DFT results

zinc-blende SnGe by PBEsol (remark: without LO-TO splitting) → highest Γ-point phonon frequency 228 cm^-1
gallium phosphide by r2SCAN → cell volume per atom 21 Å³ per atom [expt.: volume 20.24 Å³/atom (diffraction)]
Ge1 Ta1 W1 (I4mm) by r2SCAN → elastic modulus C13 157.8 GPa, elastic modulus C33 413.8 GPa, elastic modulus C44 63.18 GPa, Poisson's ratio (Hill) 0.331, longitudinal wave speed cL in a polycrystal 4.697 km s⁻¹, isotropic aggregate VS 2.360 km s⁻¹
B2 MgLa (Pm-3m) by r2SCAN → density of electronic states g(E) within roughly 0.2 eV on either side of the Fermi level 1.033 states/eV per atom, mean Fermi velocity ⟨vF⟩ 3.532 10⁵ m/s, ħω_p (directional average) 3.586 eV, (ρλ)_avg over directions 15.93 10⁻¹⁶ Ω m²
C1 N1 Ta1 Ti1 (P4/mmm), in the TiHfCN lattice by r2SCAN → density of electronic states g(E) within roughly 0.2 eV on either side of the Fermi level 0.363 states/eV per atom, mean Fermi velocity ⟨vF⟩ 7.753 10⁵ m/s, ħω_p (directional average) 7.381 eV, ab-plane unscreened plasma frequency 7.477 eV, c-axis Drude plasma frequency 7.184 eV, (ρλ)_avg over directions 7.342 10⁻¹⁶ Ω m²
GaAlN2 (P4/mmm), at 20 GPa by PBEsol → lowest zone-centre optic mode frequency (negative when imaginary) 244.3 cm^-1, average lattice thermal conductivity at 300 K 54.91 W/m·K, lattice thermal conductivity κ⊥ (normal to c) at 300 K 57.65 W/m·K, lattice thermal conductivity in the c direction at 300 K 49.44 W/m·K, isotropic average of the lattice thermal conductivity tensor at 300 K in the absence of isotopic disorder 55.63 W/m·K
Mg1 Se2 Zn1 (P3m1) by PBE → mh* (harmonic average over directions) 0.344 m₀
Bi2 Mg2 Sr1 (P3̄m1), in the CaMg₂Bi₂ lattice by PBE → calculated electronic band gap 0.6 eV
Ta3HfC4 (I4/mmm) by rev-vdW-DF2 → density of electronic states g(E) within roughly 0.2 eV on either side of the Fermi level 0.287 states/eV per atom
B1 N1 O4 (I4̄) by LDA (remark: doubtful) → mh* (harmonic average over directions) 2.512 m₀
RhNiAl2 (P4/mmm) by r2SCAN → θD^el 509.1 K
Al1 In3 P4 (P4̄3m) by PBEsol → shear modulus (VRH average) 35.00 GPa, E_VRH 90.32 GPa, Γ-point frequency of the computational cell's topmost phonon branch 394.4 cm^-1, enthalpy of mixing ΔH_mix from the F4̄3m end members InP and AlP 7.727 meV per atom, Poisson's ratio (Hill) 0.290, calculated Vickers hardness (empirical relation) 5.284 GPa
rock-salt cesium fluoride (Fm3̄m), P = 3 GPa by PET-OMAD-S (machine-learned potential) → shear modulus (VRH average) 12.52 GPa, E_VRH 33.98 GPa, elastic modulus C11 78.88 GPa, elastic modulus C12 20.12 GPa, elastic modulus C44 6.47 GPa, Poisson's ratio (Hill) 0.357 [expt.: CsF (Fm-3m) at ambient pressure: C12 12.45 GPa (300 K), Poisson's ratio 0.318 (Voigt-Reuss-Hill average of Haussühl's measured elastic constants); CsF (NaCl structure, Fm-3m) at ambient pressure: shear modulus 9.61 GPa (polycrystal, 298 K, Voigt-Reuss-Hill average of single-crystal constants, from single-crystal elastic constants), Young's modulus 25.41 GPa (polycrystal, 298 K, Voigt-Reuss-Hill average of single-crystal constants, from single-crystal elastic constants), C11 44.06 GPa; CsF (rocksalt, Fm-3m) at ambient pressure: C44 8 GPa (298 K, room-temperature data)]
AlB2-type scandium diboride (P6/mmm), +1.6% isotropic strain within the (101̄0) plane by CHGNet 0.3.0 (machine-learned potential) → E_strain 5.047 meV per atom, mean in-plane stress σ∥ (positive = tensile) 4.660 GPa
ZrTi2N3 (I4/mmm) by optB88-vdW → density of electronic states g(E) within roughly 0.2 eV on either side of the Fermi level 0.394 states/eV per atom
IrAl3 (P63/mmc) by PET-OMat-S (machine-learned potential) → formation energy from the elements -0.7 eV/atom
L12 AuCu₃ by PBEsol (remark: without LO-TO splitting) → highest Γ-point phonon frequency 225 cm^-1
lanthanum trihydride (Fm3̄m) by PBE → density of electronic states g(E) within roughly 0.2 eV on either side of the Fermi level 0.022 states/eV per atom
B2 CoAl (Pm-3m) by optB88-vdW → cell volume per atom 12 Å³ per atom
strontium hexaboride (Pm3̄m) by r²SCAN+rVV10 (remark: doubtful: it includes the strain energy of another functional's geometry) → formation energy from the elements -0.5 eV/atom [expt.: formation enthalpy -50.4 kcal/mol (298 K)]
AgCuAl2 (Pmm2) by MACE-MPA-0 (machine-learned potential) (remark: without LO-TO splitting) → highest Γ-point phonon frequency 309 cm^-1
face-centered cubic hafnium by r2SCAN → density of electronic states g(E) within roughly 0.2 eV on either side of the Fermi level 1.344 states/eV per atom, mean Fermi velocity ⟨vF⟩ 4.634 10⁵ m/s, ħω_p (directional average) 6.101 eV, (ρλ)_avg over directions 6.772 10⁻¹⁶ Ω m²
AgAlO2 (P63/mmc) by PBEsol → density ρ 6.324 g cm⁻³, avg. NN distance rNN 1.962 Å, a 2.882 Å, lattice parameter c 12.18 Å, average of the 6 shortest interatomic distances from the Al site 1.920 Å [expt.: a = 2.896, c = 12.219 Å (diffraction)]
Al1 B6 Ta2 (R3̄m) by PBEsol (remark: doubtful: the cell and its end members may not have kept one structure) → enthalpy of mixing ΔH_mix from the P6/mmm end members AlB₂ and TaB₂ 0.186 meV per atom